Simulation summary

Q: What does a hybrid's calculation of manganese's light (HSE06 ΔSCF on r2SCAN+U's structure, scaled to measurement) give for cubic perovskite rubidium tantalate?
A: The spectral position of the Mn(IV) ²E line is 1.74 eV.

Task: estimate the a hybrid's calculation of manganese's light (HSE06 ΔSCF on r2SCAN+U's structure, scaled to measurement) result for AgTaO(SeO3)2 (Cmcm).
Answer: spectral position of the Mn(IV) ²E line 1.83 eV

Q: What does a hybrid's calculation of manganese's light (HSE06 ΔSCF on r2SCAN+U's structure, scaled to measurement) give for ilmenite-type NaNbO3 (R-3)?
A: The spectral position of the Mn(IV) ²E line is 1.79 eV.

Q: What does a hybrid's calculation of manganese's light (HSE06 ΔSCF on r2SCAN+U's structure, scaled to measurement) give for InAlO₃ (No. 12)?
A: The spectral position of the Mn(IV) ²E line is 1.89 eV.